First-principles data

At the r2SCAN+rVV10 level, GaBr (Fm-3m) shows a volume of 29.7 Å³ per atom.
At the r2SCAN level, YB$_{6}$ (No. 221) shows a volume of 9.8 Å³ per atom.
According to PBE, Li$_{6}$NBr$_{3}$ (No. 225) has a volume of 18.3 Å³ per atom. Experiment gives it a volume of 17.59 Å³/atom (diffraction).
According to r2SCAN, delafossite AgAlO$_{2}$ (No. 166) has a volume of 11.0 Å³ per atom. When AgAlO2 (P63/mmc) is measured, the volume is 11.09 Å³/atom (diffraction).
At the HSE06 level, LiSiON (R3m) shows a volume of 9.5 Å³ per atom.
According to r2SCAN+U+rVV10, Hg2MnBr6 (P-31m) has a volume of 28.6 Å³ per atom.
According to r2SCAN, K2NbH6 (P-62m) has a volume of 12.1 Å³ per atom.
According to r2SCAN, BaIrAsH (No. 129) has a volume of 20.2 Å³ per atom.
According to r2SCAN+rVV10, KAg$_{2}$BS$_{3}$ (No. 13) has a volume of 20.8 Å³ per atom.
According to HSEsol, CsNbBr3Cl3 (R3m) has a volume of 36.3 Å³ per atom.
At the r2SCAN+U level, K$_{2}$Ra$_{2}$V$_{3}$F$_{12}$ (No. 156) shows a volume of 15.3 Å³ per atom.
At the r2SCAN level, CsLu$_{2}$Cu$_{3}$Se$_{5}$ (No. 63) shows a volume of 23.1 Å³ per atom. In the lab, CsLu2Cu3Se5 (Cmcm) shows a volume of 23.17 Å³/atom (diffraction).